{"compound": "NiFeLi2O4", "space_group": "I-4m2", "method": "vdW-DF-cx", "density of states within about 0.2 eV of the Fermi energy [states/eV per atom]": 0.613, "spin polarisation in the vicinity of the Fermi level [%]": -49.29, "maximum local spin moment [μB]": 2.758}
{"compound": "Mn2P2O7", "space_group": "P2_1/c", "system": "ε_biax = +1.6% in the (001) plane, all other strains zero", "method": "HSE06", "remark": "not the ground state", "calculated bandgap [eV]": 4.57}
{"compound": "NiCo4Fe5", "space_group": "P4/mmm", "measured": "NiCo4Fe5 (alloy, Im-3m): saturation moment per atom = 2.126 μB (300 K, VSM saturation at room temperature)", "method": "PBEsol", "remark": "doubtful", "net spin moment [μB per atom]": 2.12}
{"compound": "GaAlSbBi", "space_group": "P3m1", "method": "PBE", "calculated bandgap [eV]": 0.00}